{"compound": "CdZn3Te4", "space_group": "R3m", "system": "(11-20) slab, 10.9 Å film", "method": "PET-OMat-S (machine-learned potential)", "surface energy per unit area [J m⁻²]": 0.2}
{"compound": "ZrAuCu", "space_group": "I4mm", "system": "(100) surface, 8.5 Å film", "method": "DFT (PBEsol)", "mean density of states in a window of roughly ±0.2 eV centred on E_F [states/eV per atom]": 0.758}
{"compound": "stannite Cu2HgGeS4", "system": "palladium-for-mercury substitution (Pd_Hg), 1 in 4", "method": "PBEsol+SOC", "remark": "doubtful: the moment doesn't fit the electron count, so bands are partly filled on this k-mesh", "total spin magnetic moment of the cell [μB]": 0.563, "maximum local spin moment [μB]": 0.158, "magnitude of the largest atomic orbital magnetic moment [μB]": 0.044}
{"compound": "MoPt2Ge3", "space_group": "Pmc21", "system": "(110) slab, 10.1 Å film", "method": "r2SCAN meta-GGA", "mean nearest-neighbour (NN) spacing [Å]": 2.481, "distance between the top and bottom atomic planes of the slab [Å]": 9.912, "shortest interatomic distance d_min [Å]": 2.448}
{"compound": "BaMg2Ag2Ga2", "space_group": "R-3m", "system": "aluminum-for-gallium substitution (Al_Ga), 1 in 8", "method": "r²SCAN+D3(BJ)", "ΔE_sub [eV]": 0.4}
{"compound": "MnSnSe4", "space_group": "C2/m", "system": "sheet, 1 layer", "method": "PBEsol+SOC", "work function φ [eV]": 5.6}
{"compound": "Gd2Pd4Si3Ge", "space_group": "Amm2", "method": "DFT (PBEsol)", "density [g/cm3]": 8.720, "mean nearest-neighbour (NN) spacing [Å]": 2.532, "unit-cell parameter a [Å]": 5.868, "b [Å]": 5.844, "c-axis length [Å]": 9.963, "average bond length from Si to its 5 closest atoms [Å]": 2.415}
{"compound": "Ti2V6C4AsP3", "space_group": "Cm", "method": "DFT (PBEsol)", "remark": "doubtful: the average over energy may be far from the value at the Fermi level itself, and can even change the other way", "mean density of states in a window of roughly ±0.4 eV centred on E_F [states/eV per atom]": 0.404}
{"compound": "Mn5Si", "space_group": "P4/mmm", "method": "DFT (PBEsol)", "unit-cell parameter a [Å]": 2.721, "c-axis length [Å]": 8.527, "density [g/cm3]": 7.966, "mean nearest-neighbour (NN) spacing [Å]": 2.388, "shortest interatomic distance d_min [Å]": 2.384}
{"compound": "CoAuSn4", "space_group": "R-3m", "system": "(10-10) surface, 7.7 Å film", "method": "r2SCAN meta-GGA", "surface energy per unit area [J m⁻²]": 0.7}
{"compound": "2H-niobium(IV) telluride", "space_group": "P63/mmc", "system": "isolated sheet, 2 layers", "method": "BEEF-vdW", "cleavage energy E_cl [J m⁻²]": 0.3}
{"compound": "orthorhombic copper metagermanate", "system": "tin-for-copper substitution (Sn_Cu), 1 in 6", "method": "r²SCAN+rVV10", "remark": "not the ground state; doubtful", "ΔE_sub [eV]": 0.0}
{"compound": "dimagnesium tricarbide (Mg2C3)", "space_group": "C2/m", "system": "(100) slab, 9.3 Å film", "method": "DFT (PBEsol)", "conduction band minimum below the vacuum level [eV]": 3.3}
{"compound": "HfZr2Co3", "space_group": "P-3m1", "system": "(10-10) slab, 3.8 Å film", "method": "HSE06 hybrid DFT", "calculated bandgap [eV]": 0.0}
{"compound": "NiCr2S4", "space_group": "C2/m", "method": "MACE-MPA-0 (machine-learned potential)", "volume per atom [Å^3/atom]": 16}
{"compound": "Ba4Pd3", "space_group": "I-43d", "system": "neutral vacancy on the palladium sublattice (V_Pd), 28-atom cell, Ba-rich", "method": "DFT (PBEsol)", "E_f [eV]": -0.2}
{"compound": "galena (lead sulphide)", "space_group": "Fm-3m", "system": "tin-for-sulfur substitution (Sn_S), 1 in 16", "method": "r²SCAN+rVV10", "calculated occupied-unoccupied gap [eV]": 0.000}
{"compound": "Fe2CoPt3", "space_group": "Cmmm", "method": "PBEsol+DMFT", "highest long-lived on-site d-electron moment in the paramagnetic (PM) phase [μB]": 2.749, "maximum instantaneous local moment of a d shell [μB]": 2.927}
{"compound": "NdTlSe2", "space_group": "R-3m", "system": "(11-20) surface, 4.2 Å film", "method": "MS0", "remark": "not the ground state", "surface energy per unit area [J m⁻²]": 0.5}
{"compound": "KAgF5", "space_group": "C2/m", "method": "r2SCAN meta-GGA", "unit-cell parameter a [Å]": 9.008, "b [Å]": 4.160, "c-axis length [Å]": 5.990, "density [g/cm3]": 3.898, "mean nearest-neighbour (NN) spacing [Å]": 2.055, "cell angle beta (conventional cell) [°]": 113.3}
{"compound": "α-caesium antimony chloride", "space_group": "P-3m1", "system": "mercury-for-antimony substitution (Hg_Sb), 1 in 4", "method": "WC", "calculated widest band gap in the vicinity of the Fermi level [eV]": 2.005, "calculated occupied-unoccupied gap [eV]": 0.000, "observed": "undoped Cs3Sb2Cl9 (P-3m1): optical gap 3.09 eV (powder)"}
{"compound": "FeMnPtPd2Ni3", "space_group": "Pm", "method": "r2SCAN meta-GGA", "ν (Hill average)": 0.311, "speed of sound (longitudinal, polycrystalline) [km s⁻¹]": 5.133, "transverse sound velocity v_t of the polycrystalline aggregate [km s⁻¹]": 2.687, "elastic Debye temperature θ_D [K]": 379.4}
{"compound": "RbFeS2O8", "space_group": "P-3", "method": "PBEsol+DMFT", "remark": "not the ground state", "highest long-lived on-site d-electron moment in the paramagnetic (PM) phase [μB]": 4.724, "maximum instantaneous local moment of a d shell [μB]": 4.750}
{"compound": "SrY3In2", "space_group": "Pmc21", "system": "(110) surface, 9.3 Å film", "method": "BLYP", "calculated bandgap [eV]": 0.0}